RbNa2B6O10Br (Pnma): calculated and measured properties

Volume: calculated: r2SCAN 12.88 Å³/atom | lab: 12.87 Å³/atom (296 K, diffraction)